DFT results

Ti6AgAu in P4/mmm, P4/mmm order with 67% unlike pairs by PET-OMat-S (machine-learned potential) -> volume 17.0 Å³/atom
Ni4NbZrSi4 in Cmmm by DFT-PBEsol -> volume 13.0 Å³/atom
AlBN2 in P-3m1 by rev-vdW-DF2 -> volume 12.4 Å³/atom
tetragonal LaAsO<sub>4</sub> in I4<sub>1</sub>/amd, #141, pressure: 8 GPa by DFT (LDA) -> volume 13.7 Å³/atom
rhombohedral CdIn<sub>4</sub>As<sub>4</sub>S in R3m, #160, (10-10)-plane biaxial strain: +1% by DFT-PBEsol -> volume 27.9 Å³/atom
orthorhombic NbWMo<sub>2</sub>Ge<sub>8</sub> in Pmmm, #47, ε_[100] = +2%, uniaxial by DFT-PBE -> volume 16.0 Å³/atom
rutile SnO2 in P42/mnm by rigid-ion Morse (force field) -> volume 12.0 Å³/atom; vs experiment: volume 11.92 Å³/atom (diffraction)
Ta3Mo in P4/mmm, -0.75% biaxial strain in the (001) plane by PET-OMAD-S (machine-learned potential) -> volume 16.9 Å³/atom
hexagonal Ag<sub>2</sub>MgPb in P6<sub>3</sub>/mmc, #194 by DFT (r2SCAN) -> volume 22.4 Å³/atom
hexagonal MoSSe in P6<sub>3</sub>mc, #186 by PBE+D3(BJ) -> volume 18.4 Å³/atom
B2 CoHf by PET-OMat-S (machine-learned potential) (remark: not the ground state) -> volume 15.7 Å³/atom; vs experiment: volume 15.84 Å³/atom (diffraction)
orthorhombic In<sub>4</sub>As<sub>3</sub>Sb in Pmm2, #25 by GFN1-xTB (tight binding) -> volume 29.6 Å³/atom
orthorhombic Fe<sub>2</sub>Pt<sub>3</sub>Ni<sub>3</sub> in Pmmm, #47 by DFT-PBEsol -> volume 12.6 Å³/atom
cubic Sc<sub>3</sub>BSn in Pm-3m, #221 by DFT-PBEsol -> volume 19.5 Å³/atom; vs experiment: volume 19.10 Å³/atom (diffraction)
orthorhombic LiGaSe<sub>2</sub> in Ibam, #72 by DFT-PBEsol -> volume 21.4 Å³/atom; vs experiment: LiGaSe2 (Pna21): volume 22.98 Å³/atom (diffraction)
orthorhombic tridymite (SiO<sub>2</sub>) in C222<sub>1</sub>, #20, (001)-plane biaxial strain: -2.4% by Tersoff (force field) -> volume 15.3 Å³/atom; vs experiment: unstrained SiO2 (C2221): volume 15.08 Å³/atom (diffraction)
monoclinic W<sub>2</sub>Mo<sub>2</sub>SeTe<sub>7</sub> in Pm, #6, (001)-plane biaxial strain: -2% by PBE+D3(BJ) -> volume 23.9 Å³/atom
tetragonal Cd<sub>2</sub>Zn in I4/mmm, #139 by PET-OMAD-S (machine-learned potential) -> volume 18.7 Å³/atom
Cs2LuAgI6 in Fm-3m by MACE-MPA-0 (machine-learned potential) -> volume 44.4 Å³/atom
cubic YGa<sub>3</sub> in Pm-3m, #221, pressure: 10 GPa by PET-OMAD-S (machine-learned potential) -> volume 16.7 Å³/atom
orthorhombic Al<sub>2</sub>AsSb in C222, #21 by PET-OMat-S (machine-learned potential) -> volume 26.7 Å³/atom
hexagonal SiGe in P-6m2, #187 by Tersoff (force field) -> volume 21.3 Å³/atom
MnFeCo2Ni4 in Pmm2, +0.5% uniaxial strain along [001] by DFT-PBEsol -> volume 10.6 Å³/atom
HgTe in F-43m, -0.8% uniaxial strain along [110] by DFT (LDA) -> volume 33.9 Å³/atom; vs experiment: unstrained HgTe (F-43m): volume 33.85 Å³/atom (diffraction)
rhombohedral MgIn in R-3m, #166 by MACE-MPA-0 (machine-learned potential) -> volume 24.0 Å³/atom; vs experiment: MgIn (P4/mmm): volume 23.03 Å³/atom (diffraction)
trigonal SnSi<sub>4</sub>C<sub>5</sub> in P3m1, #156, ε_[0001] = +2%, uniaxial by MACE-MPA-0 (machine-learned potential) -> volume 11.8 Å³/atom
Cd2SeSO8 in No. 38, -1.6% isotropic strain within the (001) plane by CHGNet 0.3.0+D3(BJ) (machine-learned potential) -> volume 13.6 Å³/atom
orthorhombic WMoIrCoCu<sub>4</sub> in Amm2, #38 by DFT (r2SCAN) -> volume 12.9 Å³/atom
trigonal Li<sub>13</sub>Sn<sub>5</sub> in P-3m1, #164 by DFT (r2SCAN) -> volume 18.0 Å³/atom; vs experiment: volume 18.20 Å³/atom (diffraction)
Au, pressure: 5 GPa by DFT (r2SCAN) -> volume 17.1 Å³/atom; vs experiment: Au (Fm-3m) at ambient pressure: volume 16.88 Å³/atom (293 K, diffraction)
trigonal Li<sub>3</sub>LaBi<sub>2</sub> in P-3m1, #164 by r²SCAN+D3(BJ)-ATM -> volume 24.1 Å³/atom; vs experiment: volume 24.06 Å³/atom (200 K, diffraction)
orthorhombic Co<sub>3</sub>Pt<sub>3</sub>Ni<sub>2</sub> in Pmm2, #25 by DFT-PBEsol -> volume 12.3 Å³/atom